Relaxed structures from a DFT study of interstitial Au in Sb2S3 (Pnma)

They can include metastable forms and reference structures, such as a clean host or a free molecule. Learned potentials proposed many of the starting structures, and made any amorphous part.

A periodic cell (AuS36Sb24, charge +3), relaxed in r2SCAN+rVV10:
61
Lattice="0 0 -11.2231 0 -11.4668 0 -11.522 0 0" pbc="T T T"
Sb -1.842 -6.951 -10.849
Sb -9.268 -6.89 -10.747
Sb -5.636 -6.808 -10.561
S -2.101 -1.361 -10.162
S -5.928 -1.427 -10.058
S -9.719 -1.483 -10.005
S -1.877 -9.136 -9.662
S -9.557 -9.103 -9.607
S -5.607 -9.081 -9.513
Sb -0.226 -2.6 -9.163
S -11.347 -6.37 -8.984
S -3.778 -6.145 -8.915
Sb -4.011 -2.529 -8.895
S -7.597 -6.252 -8.847
Sb -7.77 -2.661 -8.755
Au -1.009 -4.819 -7.724
Sb -3.795 -8.177 -7.503
S -0.125 -0.733 -7.37
Sb -11.357 -8.329 -7.339
Sb -7.603 -8.303 -7.312
S -7.749 -0.616 -7.275
S -3.944 -0.522 -7.331
S -9.675 -3.533 -6.5
S -5.833 -3.547 -6.477
S -1.669 -6.789 -6.359
S -2.231 -3.459 -6.293
S -5.698 -7.191 -6.078
S -9.512 -7.186 -6.049
Sb -1.975 -1.056 -5.679
Sb -5.855 -1.234 -5.563
Sb -9.667 -1.268 -5.535
Sb -7.828 -4.573 -4.823
S -11.511 -9.957 -4.701
S -7.644 -10.046 -4.72
S -3.772 -9.962 -4.696
Sb -4.053 -4.718 -4.601
Sb -0.08 -4.586 -4.491
S -7.798 -2.309 -3.808
S -3.931 -2.415 -3.711
S -0.088 -2.267 -3.693
Sb -9.545 -8.907 -3.494
Sb -5.712 -8.901 -3.532
Sb -1.883 -8.933 -3.302
S -9.686 -5.195 -2.897
S -5.926 -5.232 -2.923
S -1.973 -5.249 -2.841
S -9.532 -10.943 -1.882
S -5.724 -10.914 -1.895
S -1.879 -10.951 -1.844
Sb -2.068 -3.069 -1.603
Sb -9.629 -3.08 -1.499
Sb -5.85 -3.138 -1.517
S -11.46 -8.05 -1.18
S -7.575 -8.009 -1.135
S -3.784 -8.027 -1.144
Sb -7.616 -10.319 -0.247
S -7.768 -4.251 -0.213
S -3.934 -4.179 -0.24
S -0.066 -4.127 -0.163
Sb -11.435 -10.27 -0.077
Sb -3.79 -10.274 -0.073

A periodic cell (AuS36Sb24, charge +1), relaxed in r2SCAN+rVV10:
61
Lattice="0 0 -11.2231 0 -11.4668 0 -11.522 0 0" pbc="T T T"
Sb -7.637 -10.275 -11.194
Sb -9.607 -6.941 -10.517
Sb -5.784 -6.935 -10.507
Sb -1.959 -6.802 -10.45
S -5.744 -1.468 -10.161
S -1.954 -1.523 -10.183
S -9.603 -1.477 -10.123
S -1.581 -9.111 -9.599
S -9.567 -9.214 -9.525
S -5.762 -9.206 -9.546
Sb -3.856 -2.743 -9.069
Sb -7.671 -2.573 -8.858
Sb 0.001 -2.59 -8.87
S -7.668 -6.252 -8.767
S -3.812 -6.288 -8.738
S -11.48 -6.204 -8.735
Au -2.918 -10.474 -8.338
S -0.032 -0.56 -7.36
S -3.879 -0.807 -7.298
S -7.684 -0.541 -7.346
Sb -11.459 -8.233 -7.22
Sb -7.659 -8.241 -7.205
Sb -3.863 -8.204 -6.972
S -9.599 -3.449 -6.607
S -1.893 -3.503 -6.536
S -5.767 -3.442 -6.53
S -9.542 -7.141 -5.938
S -1.847 -7.135 -5.902
S -5.842 -7.039 -5.869
Sb -9.662 -1.171 -5.655
Sb -1.92 -1.254 -5.52
Sb -5.928 -1.205 -5.473
Sb -11.505 -4.585 -4.83
Sb -7.669 -4.574 -4.826
Sb -3.829 -4.556 -4.821
S -11.507 -10.002 -4.61
S -7.643 -10.025 -4.604
S -3.852 -9.946 -4.616
S -11.505 -2.305 -3.848
S -7.704 -2.278 -3.834
S -3.837 -2.306 -3.798
Sb -9.59 -8.929 -3.335
Sb -5.779 -8.878 -3.335
Sb -1.881 -8.888 -3.323
S -9.57 -5.205 -3.062
S -5.765 -5.194 -3.069
S -1.895 -5.216 -3.075
S -9.521 -10.987 -1.866
S -1.903 -10.993 -1.899
S -5.729 -10.957 -1.847
Sb -5.776 -3.174 -1.57
Sb -1.863 -3.183 -1.585
Sb -9.575 -3.212 -1.507
S -11.478 -8.082 -1.086
S -7.66 -8.04 -1.028
S -3.786 -8.017 -1.048
S -11.481 -4.316 -0.284
S -7.65 -4.306 -0.27
S -3.808 -4.282 -0.324
Sb -11.417 -10.386 -0.196
Sb -3.846 -10.337 -0.232

A periodic cell (AuS36Sb24, charge -1), relaxed in r2SCAN+rVV10:
61
Lattice="0 0 -11.2231 0 -11.4668 0 -11.522 0 0" pbc="T T T"
Sb -9.515 -6.918 -10.58
Sb -5.841 -6.922 -10.571
Sb -1.923 -6.864 -10.495
S -6.023 -1.208 -10.421
S -9.509 -1.256 -10.284
S -1.892 -1.314 -10.308
S -5.763 -9.177 -9.519
S -1.929 -9.176 -9.549
S -9.633 -9.137 -9.505
Sb -3.702 -2.699 -9.287
Sb -0.092 -2.654 -9.207
Sb -7.687 -2.479 -9.155
S -7.679 -6.257 -8.761
S -3.829 -6.338 -8.715
S -0.032 -6.29 -8.709
Au -1.929 -4.501 -8.494
S -7.659 -0.559 -7.358
S -3.743 -0.647 -7.367
S -0.09 -0.627 -7.373
Sb -3.815 -8.356 -7.159
Sb -11.51 -8.328 -7.176
Sb -7.672 -8.296 -7.247
S -9.651 -3.546 -6.555
S -5.672 -3.561 -6.531
S -1.904 -3.515 -6.149
S -9.581 -7.19 -5.965
S -5.741 -7.192 -5.978
S -1.906 -7.199 -5.921
Sb -9.599 -1.251 -5.695
Sb -5.728 -1.244 -5.707
Sb -1.921 -1.082 -5.674
Sb -7.67 -4.582 -4.841
Sb -11.459 -4.616 -4.692
Sb -3.883 -4.611 -4.707
S -7.701 -10.014 -4.619
S -3.884 -9.983 -4.554
S -0.016 -9.987 -4.574
S -7.679 -2.293 -3.927
S -11.443 -2.352 -3.676
S -3.883 -2.357 -3.676
Sb -9.6 -8.915 -3.337
Sb -5.814 -8.868 -3.347
Sb -1.938 -8.886 -3.297
S -9.499 -5.21 -2.975
S -5.838 -5.205 -2.981
S -1.886 -5.267 -2.935
S -9.595 -10.938 -1.83
S -5.795 -10.879 -1.824
S -1.923 -10.919 -1.81
Sb -1.887 -3.1 -1.736
Sb -9.518 -3.096 -1.576
Sb -5.83 -3.08 -1.588
S -11.505 -8.004 -1.079
S -3.864 -8.004 -1.071
S -7.678 -7.949 -1.013
S -11.445 -4.169 -0.306
S -3.872 -4.164 -0.336
S -7.667 -4.274 -0.199
Sb -0.011 -10.249 -0.058
Sb -7.684 -10.404 -0.032
Sb -3.86 -10.251 -0.044

A periodic cell (AuS36Sb24, charge +2, atomic moments summing to 0.7 μB), relaxed in r2SCAN+rVV10:
61
Lattice="0 0 -11.2231 0 -11.4668 0 -11.522 0 0" pbc="T T T"
Sb -1.857 -6.966 -10.733
Sb -9.331 -6.897 -10.728
Sb -5.656 -6.859 -10.538
S -2.039 -1.386 -10.162
S -9.629 -1.367 -10.119
S -5.861 -1.397 -10.112
S -1.906 -9.183 -9.635
S -9.556 -9.129 -9.635
S -5.691 -9.142 -9.564
Sb -0.103 -2.556 -9.119
S -11.41 -6.444 -8.922
S -3.791 -6.215 -8.86
Sb -7.739 -2.557 -8.856
Sb -3.954 -2.516 -8.888
S -7.623 -6.251 -8.837
Au -1.023 -4.82 -7.728
Sb -3.788 -8.229 -7.365
S -0.096 -0.649 -7.356
Sb -7.618 -8.289 -7.305
S -7.728 -0.564 -7.305
S -3.923 -0.506 -7.34
Sb -11.417 -8.394 -7.226
S -9.649 -3.493 -6.533
S -5.822 -3.512 -6.508
S -2.262 -3.422 -6.381
S -1.776 -7.01 -6.182
S -9.548 -7.186 -6.031
S -5.714 -7.174 -6.048
Sb -1.964 -1.059 -5.652
Sb -9.655 -1.222 -5.574
Sb -5.837 -1.214 -5.563
Sb -7.791 -4.548 -4.868
S -7.663 -10.031 -4.693
S -3.801 -9.968 -4.679
S -0.011 -9.965 -4.673
Sb -4.022 -4.662 -4.647
Sb -0.056 -4.576 -4.563
S -7.768 -2.3 -3.83
S -0.078 -2.258 -3.765
S -3.921 -2.365 -3.744
Sb -5.734 -8.917 -3.467
Sb -9.56 -8.91 -3.443
Sb -1.911 -8.917 -3.292
S -9.671 -5.19 -2.967
S -5.9 -5.227 -2.967
S -1.962 -5.231 -2.907
S -1.897 -10.952 -1.859
S -9.557 -10.934 -1.878
S -5.744 -10.929 -1.89
Sb -2.022 -3.101 -1.566
Sb -9.619 -3.096 -1.527
Sb -5.822 -3.149 -1.546
S -11.49 -8.042 -1.162
S -7.614 -8.012 -1.133
S -3.803 -8.036 -1.124
S -3.906 -4.212 -0.258
Sb -7.633 -10.305 -0.168
S -7.753 -4.245 -0.246
S -0.031 -4.155 -0.203
Sb -11.455 -10.277 -0.097
Sb -3.816 -10.291 -0.085

A periodic cell (AuS36Sb24, charge +3), relaxed in r2SCAN+rVV10 with forces of up to 0.33 eV/Å left:
61
Lattice="0 0 -11.2231 0 -11.4668 0 -11.522 0 0" pbc="T T T"
Sb -11.373 -10.215 -11.124
Sb -9.278 -6.952 -10.546
Sb -5.461 -7.024 -10.388
Sb -1.588 -6.804 -10.357
S -5.977 -1.678 -10.169
S -9.734 -1.516 -10.101
S -2.332 -1.354 -10.136
Au -3.763 -10.973 -9.6
S -9.455 -9.279 -9.548
S -5.547 -9.342 -9.311
S -1.633 -9.035 -9.31
Sb -4.058 -2.771 -8.867
Sb -7.871 -2.714 -8.875
S -7.455 -6.413 -8.744
S -11.266 -6.169 -8.685
Sb -0.1 -2.501 -8.68
S -3.692 -6.22 -8.638
S -4.028 -0.615 -7.455
S -7.816 -0.602 -7.397
S -0.202 -0.428 -7.333
Sb -3.666 -8.267 -7.172
Sb -11.348 -8.236 -7.22
Sb -7.609 -8.367 -7.069
S -9.889 -3.358 -6.73
S -5.866 -3.473 -6.607
S -2.062 -3.444 -6.569
S -5.67 -7.215 -5.896
S -1.721 -7.169 -5.893
S -9.4 -7.124 -5.87
Sb -9.761 -1.109 -5.674
Sb -6.057 -1.229 -5.59
Sb -2.041 -1.228 -5.476
Sb -4.002 -4.558 -4.856
Sb -0.146 -4.552 -4.849
S -3.76 -9.938 -4.657
Sb -7.82 -4.582 -4.731
S -7.629 -10.051 -4.572
S -11.386 -10.024 -4.567
S -0.155 -2.254 -3.866
S -7.85 -2.225 -3.921
S -3.982 -2.332 -3.802
Sb -5.696 -8.767 -3.543
Sb -1.786 -8.792 -3.494
Sb -9.514 -8.905 -3.266
S -5.944 -5.228 -3.096
S -2.016 -5.235 -3.116
S -9.728 -5.148 -3.065
S -5.685 -11.01 -1.994
S -1.79 -11.007 -2.014
S -9.512 -10.954 -1.73
Sb -2.051 -3.221 -1.653
Sb -5.887 -3.213 -1.461
Sb -9.719 -3.175 -1.43
S -3.683 -7.959 -1.18
S -7.485 -8.087 -0.961
S -11.419 -8.01 -0.988
Sb -3.72 -10.285 -0.811
S -7.815 -4.387 -0.254
S -3.951 -4.358 -0.33
S -0.132 -4.25 -0.273
Sb -7.622 -10.373 -0.045

A periodic cell (AuS36Sb24, charge +2, atomic moments summing to 0.7 μB), relaxed in r2SCAN+rVV10:
61
Lattice="0 0 -11.2231 0 -11.4668 0 -11.522 0 0" pbc="T T T"
Sb -3.938 -10.398 -11.18
Sb -7.753 -10.269 -11.17
Sb -0.052 -10.295 -11.165
Sb -9.6 -6.938 -10.454
Sb -5.81 -6.868 -10.176
Sb -1.842 -6.824 -10.227
S -5.754 -1.487 -10.209
S -1.944 -1.488 -10.217
S -9.629 -1.446 -10.237
S -9.574 -9.166 -9.386
S -5.712 -9.2 -9.413
S -1.9 -9.125 -9.33
Sb -7.721 -2.555 -8.957
Sb -0.017 -2.561 -8.998
Sb -3.837 -2.556 -8.854
S -7.645 -6.251 -8.553
S -11.458 -6.227 -8.566
S -3.853 -6.212 -8.517
S -11.515 -0.553 -7.43
S -7.695 -0.53 -7.442
S -3.845 -0.523 -7.422
Sb -7.695 -8.356 -7.107
Sb -11.5 -8.31 -7.127
Sb -3.771 -8.336 -7.138
S -9.624 -3.437 -6.679
S -5.764 -3.426 -6.703
S -1.929 -3.423 -6.669
S -5.739 -7.295 -5.769
S -9.54 -7.218 -5.843
S -1.885 -7.236 -5.835
Sb -5.786 -1.184 -5.668
Sb -9.617 -1.146 -5.698
Sb -1.915 -1.161 -5.647
Sb -7.873 -4.534 -5.053
Sb -3.835 -4.489 -5.014
Sb -0.045 -4.585 -4.874
S -11.478 -10.091 -4.522
S -7.736 -10.097 -4.515
S -3.801 -10.086 -4.513
S -7.691 -2.311 -3.959
S -3.829 -2.257 -3.956
S -0.021 -2.293 -3.926
Sb -5.739 -8.927 -3.487
Sb -1.861 -8.998 -3.227
Sb -9.62 -8.941 -3.234
S -9.616 -5.193 -3.177
S -1.92 -5.202 -3.182
S -5.824 -4.969 -3.221
Au -4.83 -6.678 -2.035
S -1.877 -11.016 -1.702
S -9.622 -10.941 -1.682
S -5.751 -10.831 -1.714
Sb -1.903 -3.203 -1.655
Sb -9.585 -3.177 -1.626
Sb -5.79 -3.024 -1.516
S -3.478 -8.123 -0.874
S -11.51 -7.981 -0.866
S -7.711 -7.989 -0.888
S -3.883 -4.391 -0.476
S -11.495 -4.298 -0.378
S -7.649 -4.282 -0.363

A periodic cell (AuS36Sb24, charge +1), relaxed in r2SCAN+rVV10 with forces of up to 0.11 eV/Å left:
61
Lattice="0 0 -11.2231 0 -11.4668 0 -11.522 0 0" pbc="T T T"
Au -4.778 -2.78 -10.836
Sb -9.614 -6.885 -10.496
Sb -5.77 -6.859 -10.516
Sb -1.913 -6.925 -10.455
S -9.649 -1.356 -10.204
S -1.831 -1.543 -10.017
S -6.009 -1.018 -10.008
S -9.613 -9.132 -9.48
S -5.771 -9.109 -9.522
S -1.916 -9.192 -9.448
Sb -7.718 -2.411 -8.95
Sb -11.398 -2.585 -8.918
S -7.673 -6.188 -8.756
S -11.52 -6.209 -8.718
S -3.826 -6.215 -8.743
Sb -3.509 -2.661 -8.436
S -11.468 -0.548 -7.334
S -7.722 -0.48 -7.319
S -3.811 -0.5 -7.309
Sb -11.495 -8.234 -7.227
Sb -7.653 -8.217 -7.241
Sb -3.811 -8.229 -7.217
S -9.537 -3.418 -6.558
S -5.731 -3.432 -6.609
S -1.825 -3.395 -6.586
S -1.901 -7.161 -5.933
S -9.565 -7.142 -5.94
S -5.738 -7.144 -5.94
Sb -5.713 -1.152 -5.613
Sb -9.609 -1.102 -5.648
Sb -1.813 -1.134 -5.483
Sb -7.711 -4.602 -5.004
Sb -3.794 -4.602 -4.854
Sb -11.422 -4.623 -4.809
S -7.704 -10.008 -4.581
S -3.865 -10.035 -4.583
S -0.031 -10.028 -4.583
S -7.685 -2.36 -3.859
S -3.819 -2.317 -3.864
S -0.004 -2.312 -3.891
Sb -1.944 -8.957 -3.291
Sb -9.625 -8.929 -3.299
Sb -5.785 -8.94 -3.316
S -5.73 -5.269 -3.176
S -9.58 -5.192 -3.117
S -1.835 -5.231 -3.13
Sb -6.006 -3.124 -2.026
S -5.773 -10.951 -1.777
S -1.929 -10.977 -1.764
S -9.61 -10.949 -1.797
Sb -9.654 -3.136 -1.573
Sb -1.838 -3.258 -1.542
S -7.688 -7.95 -1.074
S -11.517 -8.026 -1.039
S -3.833 -8.04 -1.014
S -3.594 -4.59 -0.456
S -7.713 -4.176 -0.427
S -11.435 -4.33 -0.279
Sb -7.678 -10.226 -0.068
Sb -11.506 -10.272 -0.028
Sb -3.839 -10.289 -0.02

A periodic cell (AuS36Sb24, charge -1), relaxed in r2SCAN+rVV10:
61
Lattice="0 0 -11.2231 0 -11.4668 0 -11.522 0 0" pbc="T T T"
S -3.338 -4.337 -11.085
Sb -5.749 -6.991 -10.573
Sb -9.576 -6.927 -10.534
Sb -1.903 -6.899 -10.514
S -9.625 -1.422 -10.2
S -1.893 -1.386 -10.179
S -5.846 -1.42 -10.095
S -9.599 -9.203 -9.569
S -1.879 -9.247 -9.554
S -5.757 -9.243 -9.536
Sb -0.046 -2.55 -8.912
S -11.488 -6.255 -8.758
S -7.68 -6.304 -8.782
S -3.811 -6.344 -8.778
Sb -7.748 -2.602 -8.75
Sb -3.775 -2.566 -8.793
S -11.513 -0.511 -7.42
S -7.739 -0.515 -7.411
S -3.854 -0.472 -7.429
Sb -7.68 -8.364 -7.313
Sb -3.764 -8.401 -7.311
Sb -11.489 -8.289 -7.258
S -5.751 -3.426 -6.772
S -9.645 -3.42 -6.691
S -1.916 -3.403 -6.732
S -5.716 -7.328 -6.068
S -9.557 -7.222 -5.995
S -1.895 -7.215 -6.001
Sb -9.653 -1.166 -5.671
Sb -5.761 -1.219 -5.631
Sb -1.971 -1.193 -5.626
Sb -7.77 -4.613 -4.869
Sb -3.819 -4.597 -4.939
Sb -11.482 -4.579 -4.737
S -3.835 -10.067 -4.641
S -7.707 -10.048 -4.646
S -0.016 -10.018 -4.619
S -7.622 -2.319 -4.003
S -3.886 -2.309 -4
S -0.043 -2.257 -3.929
Sb -5.776 -8.896 -3.492
Sb -9.613 -8.893 -3.374
Sb -1.933 -8.927 -3.368
S -5.795 -5.534 -3.433
S -1.938 -5.165 -3.1
S -9.568 -5.115 -3.117
S -9.582 -10.95 -1.887
S -5.729 -10.927 -1.856
S -1.921 -10.956 -1.846
Au -4.936 -4.636 -1.498
Sb -1.834 -3.153 -1.407
Sb -9.506 -2.854 -1.277
Sb -6.485 -2.3 -1.166
S -11.498 -8.047 -1.134
S -7.649 -8.033 -1.1
S -3.835 -8.043 -1.054
S -11.47 -4.272 -0.295
Sb -7.68 -10.352 -0.164
S -7.851 -4.299 -0.183
Sb -3.8 -10.312 -0.057
Sb 0.001 -10.288 -0.097

A periodic cell (AuS36Sb24, charge +3), relaxed in r2SCAN+rVV10 with forces of up to 0.12 eV/Å left:
61
Lattice="0 0 -11.2231 0 -11.4668 0 -11.522 0 0" pbc="T T T"
Sb -1.897 -6.964 -10.6
Sb -9.645 -6.829 -10.586
Sb -5.763 -6.847 -10.446
S -5.784 -1.45 -10.004
S -1.888 -1.388 -9.971
S -9.293 -9.193 -9.856
S -9.741 -1.362 -9.892
S -5.742 -9.248 -9.802
S -1.949 -9.209 -9.603
Sb -0.058 -2.917 -9.281
S -11.477 -6.253 -8.875
S -7.619 -6.26 -8.796
S -3.902 -6.279 -8.823
Sb -3.848 -2.566 -8.788
Sb -7.722 -2.547 -8.712
Au -10.333 -10.452 -8.238
Sb -3.831 -8.237 -7.16
S -3.861 -0.554 -7.215
S -7.716 -0.519 -7.213
Sb -7.66 -8.237 -7.145
Sb -0.021 -8.14 -7.091
S -0.038 -0.016 -6.57
S -5.785 -3.453 -6.491
S -9.634 -3.386 -6.407
S -1.911 -3.423 -6.409
S -9.544 -7.056 -5.982
S -2.052 -6.966 -5.965
S -5.745 -7.114 -5.939
Sb -5.815 -1.143 -5.622
Sb -2.188 -1.263 -5.267
Sb -9.502 -1.245 -5.193
S -0.038 -10.077 -5.011
Sb -11.499 -4.552 -4.802
S -7.646 -9.934 -4.651
Sb -3.821 -4.654 -4.724
Sb -7.638 -4.627 -4.711
S -3.826 -9.956 -4.649
S -11.51 -2.351 -3.658
S -7.646 -2.365 -3.658
S -3.892 -2.353 -3.679
Sb -5.744 -8.872 -3.351
Sb -2.02 -8.953 -3.26
Sb -9.461 -8.971 -3.219
S -9.591 -5.238 -2.965
S -5.749 -5.206 -2.954
S -1.922 -5.217 -2.975
S -9.653 -11.097 -1.96
S -5.65 -11.015 -1.976
S -1.811 -11.045 -1.928
Sb -9.506 -3.155 -1.614
Sb -2.014 -3.143 -1.586
S -7.77 -8.196 -1.356
Sb -5.764 -3.188 -1.361
S -3.674 -8.131 -1.305
S -11.49 -8.01 -1.081
Sb -7.531 -10.468 -0.289
S -11.509 -4.24 -0.262
Sb -11.505 -10.338 -0.206
S -7.685 -4.237 -0.156
S -3.816 -4.25 -0.169
Sb -3.794 -10.332 -0.11

A periodic cell (AuS36Sb24, charge +2, atomic moments summing to 0.7 μB), relaxed in r2SCAN+rVV10:
61
Lattice="0 0 -11.2231 0 -11.4668 0 -11.522 0 0" pbc="T T T"
Sb -7.708 -10.287 -11.203
Sb -3.881 -10.258 -11.219
Sb -5.732 -6.936 -10.506
Sb -9.502 -6.822 -10.282
S -9.666 -1.496 -10.29
S -1.944 -1.498 -10.278
S -5.817 -1.447 -10.306
Sb -1.941 -6.873 -10.207
S -5.731 -9.164 -9.436
S -1.87 -9.197 -9.427
S -9.578 -9.124 -9.386
Sb -7.731 -2.563 -9.076
Sb -3.913 -2.561 -9.031
Sb -0.029 -2.558 -8.912
S -3.8 -6.254 -8.595
S -7.61 -6.232 -8.614
S 0 -6.219 -8.554
S -7.708 -0.552 -7.502
S -3.885 -0.535 -7.508
S -0.035 -0.523 -7.488
Sb -11.44 -8.35 -7.194
Sb -3.858 -8.365 -7.17
Sb -7.647 -8.309 -7.171
S -5.82 -3.434 -6.75
S -1.955 -3.422 -6.769
S -9.64 -3.422 -6.738
S -9.556 -7.245 -5.878
S -5.704 -7.221 -5.889
S -1.897 -7.314 -5.826
Sb -5.818 -1.144 -5.772
Sb -9.631 -1.164 -5.71
Sb -1.988 -1.18 -5.731
Sb -4.07 -4.537 -5.129
Sb -0.024 -4.492 -5.091
Sb -7.756 -4.586 -4.952
S -11.479 -10.092 -4.563
S -7.647 -10.088 -4.553
S -3.9 -10.1 -4.562
S -7.737 -2.298 -3.986
S -3.882 -2.314 -4.033
S -0.015 -2.265 -4.024
Sb -1.897 -8.923 -3.556
Sb -9.547 -8.981 -3.286
Sb -5.775 -8.936 -3.277
S -9.626 -5.211 -3.258
S -2.018 -4.974 -3.302
S -5.806 -5.197 -3.249
Au -0.995 -6.67 -2.112
S -1.907 -10.825 -1.767
S -9.561 -10.999 -1.746
S -5.769 -10.931 -1.726
Sb -9.619 -3.218 -1.737
Sb -5.774 -3.182 -1.701
Sb -1.989 -3.038 -1.592
S -11.184 -8.094 -0.895
S -7.66 -7.98 -0.917
S -3.857 -7.982 -0.941
S -0.089 -4.43 -0.572
S -7.684 -4.297 -0.449
S -3.843 -4.292 -0.432
Sb -0.064 -10.4 -0.036

A periodic cell (AuS36Sb24, charge +1), relaxed in r2SCAN+rVV10 with forces of up to 0.12 eV/Å left:
61
Lattice="0 0 -11.2231 0 -11.4668 0 -11.522 0 0" pbc="T T T"
Au -0.97 -2.927 -10.868
Sb -5.79 -6.96 -10.482
Sb -1.944 -6.941 -10.494
Sb -9.619 -7 -10.443
S -5.839 -1.436 -10.215
S -9.559 -1.594 -10.049
S -2.171 -1.144 -10.012
S -5.786 -9.206 -9.468
S -1.942 -9.189 -9.5
S -9.612 -9.275 -9.444
Sb -3.914 -2.508 -8.952
Sb -7.612 -2.638 -8.928
S -7.693 -6.279 -8.71
S -3.848 -6.257 -8.744
S -0.001 -6.28 -8.733
Sb -11.256 -2.679 -8.452
S -7.681 -0.59 -7.363
S -3.922 -0.544 -7.352
S -0.015 -0.521 -7.317
Sb -11.508 -8.293 -7.195
Sb -7.675 -8.3 -7.214
Sb -3.83 -8.285 -7.225
S -5.742 -3.467 -6.591
S -1.928 -3.47 -6.632
S -9.568 -3.433 -6.614
S -9.596 -7.221 -5.922
S -5.744 -7.209 -5.932
S -1.911 -7.208 -5.928
Sb -5.835 -1.156 -5.674
Sb -1.945 -1.19 -5.641
Sb -9.552 -1.18 -5.494
Sb -3.926 -4.652 -5.01
Sb -0.008 -4.639 -4.871
Sb -7.64 -4.67 -4.836
S -7.732 -10.094 -4.569
S -3.876 -10.08 -4.577
S -0.038 -10.094 -4.571
S -7.731 -2.359 -3.92
S -3.905 -2.398 -3.893
S -0.017 -2.358 -3.879
Sb -9.642 -9.017 -3.27
Sb -5.802 -9.004 -3.285
Sb -1.966 -9.011 -3.299
S -9.547 -5.285 -3.161
S -1.938 -5.298 -3.185
S -5.789 -5.237 -3.148
Sb -2.22 -3.141 -2.051
S -9.63 -11.046 -1.754
S -5.78 -11.022 -1.787
S -1.953 -11.027 -1.767
Sb -5.864 -3.19 -1.576
Sb -9.552 -3.334 -1.545
S -3.866 -8.036 -1.057
S -7.687 -8.103 -1.031
S -0.009 -8.12 -0.994
S -11.285 -4.707 -0.486
S -3.915 -4.233 -0.459
S -7.626 -4.404 -0.289
Sb -3.864 -10.308 -0.053
Sb -0.02 -10.37 -0.001
Sb -7.697 -10.348 -0.011

A periodic cell (AuS36Sb24, charge +1), relaxed in r2SCAN+rVV10 with forces of up to 0.12 eV/Å left:
61
Lattice="0 0 -11.2231 0 -11.4668 0 -11.522 0 0" pbc="T T T"
Sb -5.691 -6.977 -10.522
Sb -9.559 -6.944 -10.507
Sb -1.828 -6.94 -10.519
S -9.744 -1.381 -10.235
S -5.82 -1.446 -10.188
S -1.907 -1.368 -10.241
S -9.558 -9.208 -9.515
S -5.715 -9.235 -9.505
S -1.848 -9.203 -9.53
Sb -7.75 -2.509 -8.896
Sb -3.865 -2.479 -8.913
Sb -0.061 -2.512 -8.948
S -11.463 -6.281 -8.752
S -3.774 -6.343 -8.755
S -7.62 -6.35 -8.721
S -7.828 -0.469 -7.385
S -3.848 -0.469 -7.395
Sb -7.732 -8.473 -7.335
Sb -3.648 -8.44 -7.348
S -0.09 -0.55 -7.345
Sb -11.448 -8.299 -7.196
S -5.814 -3.094 -7.063
Au -5.838 -5.307 -6.583
S -9.642 -3.486 -6.559
S -2.008 -3.509 -6.551
S -5.681 -7.539 -6.004
S -9.511 -7.241 -5.954
S -1.859 -7.225 -5.968
Sb -9.764 -1.2 -5.604
Sb -2.061 -1.214 -5.615
Sb -5.951 -1.057 -5.597
Sb -0.08 -4.536 -4.881
S -11.507 -10.05 -4.599
S -7.641 -10.081 -4.573
S -3.835 -10.076 -4.575
Sb -3.788 -4.662 -4.615
Sb -7.867 -4.636 -4.635
S -7.669 -2.288 -3.894
S -3.994 -2.323 -3.892
S -0.059 -2.295 -3.859
Sb -1.914 -8.947 -3.365
Sb -9.59 -8.957 -3.335
Sb -5.747 -9.012 -3.229
S -5.813 -5.287 -2.973
S -9.702 -5.208 -2.991
S -1.888 -5.219 -2.987
S -9.56 -10.993 -1.827
S -5.713 -11.031 -1.768
S -1.876 -10.972 -1.831
Sb -5.794 -3.216 -1.521
Sb -9.637 -3.128 -1.45
Sb -1.952 -3.133 -1.489
S -11.447 -8.041 -1.079
S -7.629 -8.085 -1.039
S -3.794 -8.073 -1.033
S -7.727 -4.295 -0.253
S -3.834 -4.291 -0.275
S -0.024 -4.27 -0.268
Sb -11.467 -10.349 -0.126
Sb -7.641 -10.342 -0.032
Sb -3.759 -10.338 -0.04

A periodic cell (AuS36Sb24, atomic moments summing to 0.5 μB), relaxed in r2SCAN+rVV10:
61
Lattice="0 0 -11.2231 0 -11.4668 0 -11.522 0 0" pbc="T T T"
S -7.098 -4.34 -11.091
Sb -9.565 -6.982 -10.537
Sb -5.717 -6.953 -10.508
Sb -1.876 -6.925 -10.515
S -5.742 -1.378 -10.161
S -1.924 -1.404 -10.207
S -9.644 -1.426 -10.128
S -1.879 -9.2 -9.565
S -5.68 -9.27 -9.538
S -9.559 -9.227 -9.518
Sb -3.847 -2.493 -8.915
S -11.487 -6.279 -8.779
S -7.609 -6.335 -8.772
S -3.768 -6.24 -8.757
Sb -7.588 -2.556 -8.783
Sb -0.105 -2.565 -8.824
S -7.712 -0.473 -7.404
S -3.831 -0.481 -7.41
S -0.016 -0.518 -7.415
Sb -7.571 -8.381 -7.29
Sb -11.484 -8.329 -7.285
Sb -3.764 -8.261 -7.242
S -9.596 -3.445 -6.712
S -5.76 -3.384 -6.747
S -1.941 -3.398 -6.706
S -9.521 -7.297 -6.05
S -5.697 -7.203 -5.988
S -1.84 -7.186 -5.973
Sb -1.986 -1.138 -5.682
Sb -9.633 -1.206 -5.625
Sb -5.845 -1.168 -5.63
Sb -7.697 -4.591 -4.973
Sb -0.061 -4.563 -4.95
Sb -3.842 -4.568 -4.809
S -7.639 -10.067 -4.64
S -11.499 -10.045 -4.65
S -3.816 -10.027 -4.612
S -11.491 -2.32 -3.966
S -7.705 -2.316 -3.981
S -3.869 -2.264 -3.948
Sb -9.575 -8.903 -3.471
Sb -5.736 -8.937 -3.357
Sb -1.894 -8.926 -3.351
S -9.638 -5.493 -3.426
S -5.749 -5.166 -3.122
S -1.913 -5.146 -3.148
S -1.843 -10.971 -1.869
S -9.528 -10.92 -1.851
S -5.72 -10.97 -1.841
Au -8.679 -4.695 -1.496
Sb -5.663 -3.154 -1.493
Sb -1.927 -3.089 -1.53
Sb -10.157 -2.38 -1.195
S -3.773 -8.065 -1.123
S -11.448 -8.02 -1.092
S -7.627 -8.042 -1.04
S -3.757 -4.274 -0.343
S -0.127 -4.249 -0.293
Sb -11.465 -10.305 -0.129
Sb -7.583 -10.317 -0.064
Sb -3.77 -10.307 -0.089
